orthorhombic Tb4ZnSi3 (Pmc21, orthorhombic), spin-unpolarized; DFT-r2SCAN; V/N: 22.4 Å^3/atom
hexagonal Ti2CuN (P63/mmc, hexagonal); DFT-r2SCAN; V/N: 12.4 Å^3/atom
monoclinic CaAl2H8 (P21/c, monoclinic); DFT-HSE06; V/N: 9.8 Å^3/atom
PrPt3B (P4mm); DFT-r2SCAN; V/N: 16.6 Å^3/atom; vs observed: volume 16.15 Å³/atom (diffraction)
RuIr2Si2 (P-3m1); DFT-r2SCAN; V/N: 14.0 Å^3/atom
monoclinic Cu2HgGeTeS3 (Cm, monoclinic); r²SCAN+rVV10; V/N: 21.6 Å^3/atom
Ti4NiAg (P4/mmm); r²SCAN+rVV10; V/N: 15.6 Å^3/atom
tetragonal PdCu4 (P42/m, tetragonal); DFT-r2SCAN; V/N: 12.2 Å^3/atom; vs observed: volume 12.44 Å³/atom (diffraction)
Ga2Te3 (Cc); DFT-r2SCAN; V/N: 32.1 Å^3/atom
orthorhombic Mg11Cu4In9 (Cmmm, orthorhombic); DFT-r2SCAN; V/N: 20.4 Å^3/atom
monoclinic Cd2InBi5 (Cm, monoclinic); r²SCAN+rVV10; V/N: 29.6 Å^3/atom
tetragonal Cu15Al4Sn (P4/mmm, tetragonal); DFT-r2SCAN; V/N: 12.5 Å^3/atom
Ag(C4H6N2S)(NO3) (P-1); r²SCAN+rVV10; V/N: 10.4 Å^3/atom; vs observed: volume 11.33 Å³/atom (296 K, diffraction)
trigonal CuSn2Sb3 (P-3m1, trigonal); r²SCAN+rVV10; V/N: 25.3 Å^3/atom
monoclinic Mg5CdO6 (C2/m, monoclinic); DFT-r2SCAN; V/N: 9.9 Å^3/atom
CsNb3O8 (P21/m); DFT-r2SCAN; V/N: 16.7 Å^3/atom